TaNbN2 (Fmmm) | AM05 (remark: doubtful: the cell and its end members may not have kept one structure) | mixing energy relative to NbN and TaN in the Pm-3m structure: -3.031 meV atom⁻¹
CdHgZn3S5 (Imm2) | PBEsol | hole effective mass (harmonic mean over directions): 0.290 mₑ | shear modulus (VRH average): 25.53 GPa | Hill-averaged Young's modulus: 68.38 GPa | Poisson's ratio (Hill): 0.339 | vL (polycrystal): 4.493 km/s
Nb3VW2 (P3m1) | HSE06 | K0: 226 GPa
ZrVN2 (P-6) | PBEsol | elastic modulus C33: 514.3 GPa | elastic modulus C44: 119.1 GPa | Poisson's ratio (Hill): 0.289 | vL (polycrystal): 8.067 km/s | transverse wave speed cT in a polycrystalline solid: 4.393 km/s | Debye characteristic temperature from elastic data: 658.1 K
TaV (P4/nmm), 4 + 4 superlattice | r²SCAN | volume: 15.8 Å3/atom
SrPbCd2O2S2 (P3m1) | rev-vdW-DF2 (remark: doubtful) | hole effective mass (harmonic mean over directions): 4.874 mₑ
Pb2HfZrO6 (R3) | MACE-MPA-0 (machine-learned potential) (remark: doubtful: it relaxed to a cell whose proportions differ from the given one's by over 8%) | volume: 19.6 Å3/atom
Cs2AgSb (Cmcm) | PET-OMat-S+D3(BJ) (machine-learned potential) | Debye characteristic temperature from elastic data: 119.8 K
CsRbK2Au2Sb2 (Pm), -0.5% biaxial strain in the (001) plane | PBE0 | computed minimum vertical band gap: 2.276 eV
HfZr2SnO8 (P-42m) | HSE06 | computed E_gap: 5.59 eV
Zn3WN4 (I-42m), -3% biaxial strain in the (100) plane, other dimensions held | HSE06 | computed E_gap: 3.34 eV [experimental value: unstrained Zn3WN4 (Pmn21): band gap = 4.0 eV (powder, diffuse reflectance)]
AgIrS2 (P-3m1) | PBEsol | K0: 119 GPa
ScCuSn (P63mc), on the lattice of ScPtSn | PBEsol (remark: doubtful) | room-temperature resistivity: 20.4 μΩ cm
Li2AgPO4 (I-42m) | PBEsol+D3(BJ) | electron band mass: 0.45 mₑ
IrNiCu (P3m1) | PBEsol+DMFT | max. long-lived d moment (PM state): 0.233 μB | maximum equal-time d-shell moment: 1.024 μB | effective mass enhancement: 1.472
Pb2MgSnTe4 (R3m), -1% biaxial strain in the (11-20) plane | HSE06 | volume: 31.5 Å3/atom
In2AlGaTe4 (Cm) | HSE06 | formation enthalpy: -0.41 eV per atom
KSbS2 (C2/c) | PBEsol | formation enthalpy: -0.76 eV per atom
BaHOBr (P63mc) | vdW-DF2 | formation enthalpy: -2.33 eV per atom
CaAgCuSi2 (I-4m2), at 6 GPa | PET-MAD-S 1.6 (machine-learned potential) | lowest zone-center optical phonon frequency (negative if imaginary): 114.5 cm^-1
Zr6AgP2 (P-62m) | PBEsol | room-temperature resistivity: 75.0 μΩ cm
La2MgCd (P4/mmm) | PET-OMat-S (machine-learned potential) (remark: without LO-TO splitting) | maximum zone-center phonon frequency (no LO-TO splitting): 192 cm^-1
RuAl5 (P4/mmm) | MACE-MPA-0 (machine-learned potential) (remark: without LO-TO splitting) | maximum zone-center phonon frequency (no LO-TO splitting): 316 cm^-1
Sr2AgIn3 (Cm) | r²SCAN | average distance from the Ag site to its 4 nearest neighbors: 2.934 Å